MoMn2B4 in #71 by r2SCAN → spin polarization of the current (negative for minority spin) -18 %, ω_p,min over all directions 4.21 eV, largest principal plasma frequency 4.80 eV, ρλ figure of merit 11.4 10⁻¹⁶ Ω m², minimum ρλ over the transport axes 10.2 10⁻¹⁶ Ω m², product of bulk resistivity and mean free path along the least favourable axis 14.0 10⁻¹⁶ Ω m²
L21 ScPd2In by r2SCAN → mass density 8.88 g/cm^3, formation energy with respect to competing phases -49 meV/atom, cohesive energy 4.54 eV/atom, Fermi-level density of states 0.48 per eV per atom
NaSrP in P4/nmm by r2SCAN, with polar phonons by Feynman's polaron → phonon-renormalised electron mass (Fröhlich polaron) 0.465 mₑ, hole large-polaron effective mass 0.805 mₑ
Ga4GeS4 in #205 by r2SCAN+rVV10 (remark: without LO-TO splitting) → highest-frequency Γ mode without LO–TO splitting 376 cm^-1
Rh3Pb in #221 by r2SCAN → mass density 13.54 g/cm^3, cohesive energy 4.72 eV/atom, Fermi-level density of states 1.054 per eV per atom
K2MgPd2 in P4/nmm by PBEsol → V/N 33.4 Å³/atom
defect chalcopyrite cadmium gallium telluride in #82 by r2SCAN+rVV10 (remark: without LO-TO splitting) → highest-frequency Γ mode without LO–TO splitting 218 cm^-1 [experiment: highest zone-centre phonon 234 cm⁻¹ (Raman scattering)]
Zn2NCl in #33 by HSE06 → computed smallest direct gap 3.52 eV [experiment: band gap 3.21 eV]